DFT results

CoAg2Cu2 (I4/mmm), +2% biaxial strain in the (001) plane, other dimensions held | hybrid DFT (HSE06) | magnetic moment: 0.36 μB/atom
MnCoPdAu6 (No. 8) | DFT (r2SCAN) | magnetic moment: 0.74 μB/atom
LuCoF5 (No. 15) | GAM | magnetic moment: 0.43 μB/atom
L12 CoPt3, +1% [001] uniaxial strain | LDA (VWN) | magnetic moment: 0.68 μB/atom; vs observed: unstrained Co0.25Pt0.75 (Pm-3m): saturation moment per atom = 0.61 μB
CrHfF6 (No. 139) | N12 | magnetic moment: 0.50 μB/atom
CoCr2SnO6 (No. 146), keeping the MnCr2SnO6 lattice | DFT (r2SCAN) | magnetic moment: 0.30 μB/atom
TaRuCoGa (No. 216) | OFR2 | magnetic moment: 0.25 μB/atom
V3CoGaTe8 (No. 160) | hybrid DFT (HSE06) (remark: doubtful: the cell's symmetry or starting geometry may have kept it from a lower structure) | magnetic moment: 0.40 μB/atom